First-principles data

compound, space group, method, remark, highest Γ-point phonon frequency [cm^-1], measured
TlAuCl4, No. 12, r2SCAN+rVV10, without LO-TO splitting, 351, -
monoclinic Ga2S3, Cc, r2SCAN+rVV10, without LO-TO splitting, 406, "highest zone-centre phonon 411 cm⁻¹ (powder, infrared spectroscopy)"